First-principles data

CSi2 (space group No. 8) / PBEsol / shear modulus (Hill average): 89.45 GPa / Young's modulus (Hill average): 221.9 GPa / Poisson's ratio (Hill average): 0.240 / longitudinal speed of sound in a polycrystal: 9.612 km/s / transverse speed of sound in a polycrystal: 5.619 km/s / elastic Debye temperature: 782.6 K
3C-gallium(III) phosphide / GFN1-xTB (tight binding) / shear modulus (Hill average): 38.45 GPa / Young's modulus (Hill average): 97.35 GPa / elastic constant C11: 105.4 GPa / elastic constant C12: 51.16 GPa / elastic constant C44: 48.57 GPa / Poisson's ratio (Hill average): 0.266 [experimental value: shear modulus = 56.5 GPa, Young's modulus = 139 GPa (polycrystal, 298 K), C11 = 140.5 GPa (zinc blende, 300 K), C12 = 62.53 GPa (single crystal, 300 K), C44 = 70.33 GPa (single crystal, 300 K), Poisson's ratio = 0.305 (298 K)]
NbP2Ta (space group No. 7) / PBEsol (remark: doubtful) / shear modulus (Hill average): 126.3 GPa / Young's modulus (Hill average): 316.1 GPa / Poisson's ratio (Hill average): 0.251 / longitudinal speed of sound in a polycrystal: 6.501 km/s / transverse speed of sound in a polycrystal: 3.746 km/s / elastic Debye temperature: 496.8 K
C6N2Nb4Ta3V (space group No. 8) / MACE-MPA-0 (machine-learned potential) / shear modulus (Hill average): 84.03 GPa / Young's modulus (Hill average): 230.2 GPa / highest zone-centre vibration of the computed cell: 539.6 cm⁻¹ / energy of mixing from Ta3Nb4VN8 and Ta3Nb4VC8 in the Cm structure: 29.64 meV/atom / Poisson's ratio (Hill average): 0.370 / longitudinal speed of sound in a polycrystal: 6.451 km/s
B2CoNi3 (space group No. 42) / PET-OMat-S (machine-learned potential) / shear modulus (Hill average): 101.0 GPa / Young's modulus (Hill average): 268.0 GPa / Poisson's ratio (Hill average): 0.326 / longitudinal speed of sound in a polycrystal: 6.917 km/s / transverse speed of sound in a polycrystal: 3.515 km/s / elastic Debye temperature: 570.6 K
Cd10Se8TeS (space group C222) / Stillinger-Weber (force field) / shear modulus (Hill average): 30.55 GPa / Young's modulus (Hill average): 76.89 GPa / highest zone-centre vibration of the computed cell: 344.8 cm⁻¹ / energy of mixing from Cd5Se4Te and Cd5Se4S in the I-4m2 structure: 0.912 meV/atom / Poisson's ratio (Hill average): 0.258 / longitudinal speed of sound in a polycrystal: 4.061 km/s
Al2AsP (space group No. 8) / PET-OMat-S (machine-learned potential) / shear modulus (Hill average): 42.69 GPa / Young's modulus (Hill average): 107.4 GPa / highest zone-centre vibration of the computed cell: 424.4 cm⁻¹ / Poisson's ratio (Hill average): 0.258 / Vickers hardness (empirical estimate): 6.445 GPa / longitudinal speed of sound in a polycrystal: 6.609 km/s
Zn4TeSe2O (space group P-42m) / PBE / shear modulus (Hill average): 25.77 GPa / Young's modulus (Hill average): 67.94 GPa / highest zone-centre vibration of the computed cell: 331.5 cm⁻¹ / energy of mixing from Zn4TeSe3 and Zn4TeO3 in the P-43m structure: 55.69 meV/atom / Poisson's ratio (Hill average): 0.318 / longitudinal speed of sound in a polycrystal: 4.233 km/s
Ti3Pt3Ge2Si (space group I-4m2) / PET-OMat-S+D3(BJ) (machine-learned potential) / shear modulus (Hill average): 62.41 GPa / Young's modulus (Hill average): 166.3 GPa / elastic constant C11: 261.1 GPa / elastic constant C12: 96.06 GPa / elastic constant C13: 138.5 GPa / elastic constant C33: 219.9 GPa
MgTiO3 (magnesium metatitanate) (space group No. 12) / MACE-MPA-0 (machine-learned potential) / shear modulus (Hill average): 55.64 GPa / Young's modulus (Hill average): 142.2 GPa / Poisson's ratio (Hill average): 0.278 / longitudinal speed of sound in a polycrystal: 7.365 km/s / transverse speed of sound in a polycrystal: 4.085 km/s / elastic Debye temperature: 592.2 K [experimental value: MgTiO3 (R-3): Debye temperature = 687 K (from elastic constants, from the density and sound velocities measured by Liebermann); MgTiO3 (ilmenite structure, R-3): longitudinal speed of sound = 8.38 km/s (polycrystal), transverse speed of sound = 4.49 km/s (polycrystal)]
BaO5Sr4 (space group No. 71) / rigid-ion Morse (force field) / shear modulus (Hill average): 38.19 GPa / Young's modulus (Hill average): 97.10 GPa / Poisson's ratio (Hill average): 0.271 / longitudinal speed of sound in a polycrystal: 4.788 km/s / transverse speed of sound in a polycrystal: 2.683 km/s / elastic Debye temperature: 340.7 K
As3Cs8I4Mg4Sb (space group No. 1) / PET-OMAD-S (machine-learned potential) / shear modulus (Hill average): 4.53 GPa / Young's modulus (Hill average): 12.04 GPa / highest zone-centre vibration of the computed cell: 326.6 cm⁻¹ / energy of mixing from Cs2MgAsI and Cs2MgSbI in the Ima2 structure: -0.202 meV/atom
AlGaAsSb (space group Pm) / PBE / shear modulus (Hill average): 31.77 GPa / Young's modulus (Hill average): 79.51 GPa / highest zone-centre vibration of the computed cell: 344.8 cm⁻¹ / Poisson's ratio (Hill average): 0.251 / Vickers hardness (empirical estimate): 4.797 GPa / longitudinal speed of sound in a polycrystal: 4.594 km/s
CGe3 (space group No. 156) / PET-OMAD-S (machine-learned potential) / shear modulus (Hill average): 48.32 GPa / Young's modulus (Hill average): 124.3 GPa / elastic constant C11: 155.2 GPa / elastic constant C12: 54.27 GPa / elastic constant C13: 63.92 GPa / elastic constant C33: 208.0 GPa
NaGeNO (space group Pca21) / MACE-MPA-0+D3(BJ) (machine-learned potential) / shear modulus (Hill average): 44.64 GPa / Young's modulus (Hill average): 115.7 GPa
Al5As2GaP4 (space group No. 8) / PET-OMat-S (machine-learned potential) / shear modulus (Hill average): 28.13 GPa / Young's modulus (Hill average): 76.50 GPa / highest zone-centre vibration of the computed cell: 357.3 cm⁻¹ / energy of mixing from GaAl5As6 and GaAl5P6 in the C2/m structure: 6.183 meV/atom
ZnSiN2 (zinc silicon nitride) (space group No. 14) / PET-MAD-S 1.6 (machine-learned potential) / shear modulus (Hill average): 92.28 GPa / Young's modulus (Hill average): 236.9 GPa / highest zone-centre vibration of the computed cell: 914.6 cm⁻¹ / Poisson's ratio (Hill average): 0.284 / longitudinal speed of sound in a polycrystal: 8.095 km/s / transverse speed of sound in a polycrystal: 4.449 km/s
In4PAs2Sb (space group Pm) / MACE-MPA-0 (machine-learned potential) / shear modulus (Hill average): 19.47 GPa / Young's modulus (Hill average): 51.70 GPa / highest zone-centre vibration of the computed cell: 281.2 cm⁻¹ / Poisson's ratio (Hill average): 0.328 / Vickers hardness (empirical estimate): 2.940 GPa / longitudinal speed of sound in a polycrystal: 3.823 km/s
Cl8MnNa4Ni (space group No. 10) / PET-OMat-S (machine-learned potential) / shear modulus (Hill average): 12.28 GPa / Young's modulus (Hill average): 32.03 GPa / highest zone-centre vibration of the computed cell: 260.3 cm⁻¹ / energy of mixing from Na2MnCl4 and Na2NiCl4 in the Pbam structure: 0.108 meV/atom / Poisson's ratio (Hill average): 0.304 / longitudinal speed of sound in a polycrystal: 4.109 km/s
Ag5Br2Cl3 (space group No. 71) / PET-OMAD-S (machine-learned potential) / shear modulus (Hill average): 8.81 GPa / Young's modulus (Hill average): 25.07 GPa / highest zone-centre vibration of the computed cell: 176.9 cm⁻¹ / Poisson's ratio (Hill average): 0.423 / longitudinal speed of sound in a polycrystal: 3.244 km/s / transverse speed of sound in a polycrystal: 1.183 km/s
Sc3In2N5 (space group C2/m) / PET-MAD-S 1.6 (machine-learned potential) / shear modulus (Hill average): 124.8 GPa / Young's modulus (Hill average): 307.4 GPa
Co2Fe3Ni (space group No. 164) / MEAM (force field) / shear modulus (Hill average): 64.72 GPa / Young's modulus (Hill average): 175.4 GPa / elastic constant C11: 345.3 GPa / elastic constant C12: 146.9 GPa / elastic constant C13: 108.0 GPa / elastic constant C33: 403.8 GPa
CdMg3O4 (space group No. 221) / SevenNet-l3i5 (machine-learned potential) / shear modulus (Hill average): 74.87 GPa / Young's modulus (Hill average): 193.8 GPa / energy of mixing from MgO and CdO in the Fm-3m structure: 124.3 meV/atom / Poisson's ratio (Hill average): 0.294 / longitudinal speed of sound in a polycrystal: 7.385 km/s / transverse speed of sound in a polycrystal: 3.989 km/s
SrZrO3 (strontium zirconium oxide) (space group No. 127) / PBEsol / shear modulus (Hill average): 94.81 GPa / Young's modulus (Hill average): 236.3 GPa / elastic constant C11: 242.8 GPa / elastic constant C12: 91.54 GPa / elastic constant C13: 96.87 GPa / elastic constant C33: 362.4 GPa [experimental value: SrZrO3 (perovskite, Pnma): Young's modulus = 170 GPa]